Simulation summary

We ran vdW-DF-cx on ScSiSe3 (space group R-3) (under biaxial strain of +3% in the (0001) plane) and found that its calculated smallest direct gap is 1.439 eV.

When CsZn4P2As (space group P4/mmm) is calculated with B3LYP, the calculated smallest direct gap is 1.193 eV.

We ran r²SCAN on Hf2ZrGeO8 (space group I-42m) and found that its calculated smallest direct gap is 4.883 eV.

We ran DD-PBE0 on KSc2NbO6 (potassium scandium niobium oxide) (space group R3) and found that its calculated smallest direct gap is 5.518 eV and its median energy of the optical transitions is 9.909 eV.

When CsNaZn3O4 (cesium sodium zinc oxide) (space group Cm) is calculated with HSE, the calculated smallest direct gap is 3.091 eV.

We ran DSH on Na2FeC5N6H4O3 (space group Pnnm) (-3% biaxial strain in the (001) plane, other dimensions held) and found that its calculated smallest direct gap is 6.010 eV. Experimentally, unstrained Na2FeC5N6H4O3 (Pnnm) has an optical gap of 2.45 eV (single crystal, along a, 100 K, polarized absorption).

We ran CAM-B3LYP on Cd3ZnS3Te (space group P3m1) (uniaxially strained by +2% along [11-20], zero transverse strain) and found that its calculated smallest direct gap is 3.091 eV.

When SrCuSF (space group P4/nmm) (-2.4% uniaxial strain parallel to [001]) is calculated with M08-SO, the calculated smallest direct gap is 5.434 eV and the median energy of the optical transitions is 10.59 eV. In experiments on unstrained SrCuSF (P4/nmm), the band gap is 3.1 eV.

When CBr3F3Ge (space group C2/m) (P = 2 GPa) is calculated with LDA, the calculated smallest direct gap is 3.153 eV.

We ran PBE0 on WCl3Br (space group C2/m) (P = 1.5 GPa) and found that its calculated smallest direct gap is 1.944 eV.

When Zr2TiPtS8 (zirconium titanium platinum sulfide) (space group P2/m) is calculated with r²SCAN+D3(BJ), the calculated smallest direct gap is 0.789 eV.

When wurtzite-derived beryllium silicon nitride (-0.8% uniaxial strain parallel to [010]) is calculated with HSE06@PBE, the calculated smallest direct gap is 6.661 eV.

When Be2Zn5S7 (beryllium zinc sulfide) (space group R3m) (+3% biaxial strain in (0001), no Poisson relaxation) is calculated with r²SCAN, the calculated smallest direct gap is 2.928 eV.

When Be2HgZn2Se5 (beryllium mercury zinc selenide) (space group R3m) (+1.5% uniaxial strain parallel to [11-20]) is calculated with EV93, the calculated smallest direct gap is 1.149 eV.

We ran r²SCAN+D3(BJ) on C10H4Br2N4S4 (space group P2_1/c) and found that its calculated smallest direct gap is 1.415 eV.

We ran HSE on CaGeBr6 (space group Fm-3m) (lattice parameters set to SrGeBr6 values) and found that its calculated smallest direct gap is 0.885 eV.

When Kr (krypton) (space group Fm-3m) (P = 6 GPa) is calculated with HISS, the calculated smallest direct gap is 9.767 eV and the hole mass (harmonic mean over directions) is 0.998 m_e. Experiment gives Kr (solid, Fm-3m) at ambient pressure a band gap of 11.7 eV (20 K, optical absorption).

When Mg2Hg2BeZn3S8 (space group Pm) is calculated with HSE, the calculated smallest direct gap is 2.070 eV and the median energy of the optical transitions is 7.273 eV.

We ran HSE on InHBr2 (space group I4/mcm) and found that its calculated smallest direct gap is 2.295 eV, its shear modulus (Hill average) is 5.57 GPa, its Young's modulus (Hill average) is 14.71 GPa, its elastic constant C11 is 24.89 GPa, its elastic constant C12 is 14.72 GPa and its elastic constant C13 is 9.91 GPa.

When kesterite-type copper zinc tin sulphide is calculated with MS2, the calculated smallest direct gap is 0.450 eV.

We ran HSE06+D3 on Ag4SeF2 (space group I4/mmm) and found that its calculated smallest direct gap is 3.221 eV.

We ran GGA-PBEsol on Cu2HfSSe2 (space group C2/m) (+2.4% uniaxial strain along [010]) and found that its calculated smallest direct gap is 0.736 eV.

When NaLiZnS2 (sodium lithium zinc sulfide) (space group P3m1) (under biaxial strain of -0.75% in the (0001) plane) is calculated with HSE12, the calculated smallest direct gap is 3.460 eV and the hole mass (harmonic mean over directions) is 0.754 m_e. As measured, unstrained NaLiZnS2 (alloy, P-3m1) has a band gap of 3.41 eV (UV-Vis transmission).

When Cs2LiScCl6 (cesium lithium scandium chloride) (space group Fm-3m) is calculated with HSE, the calculated smallest direct gap is 5.398 eV.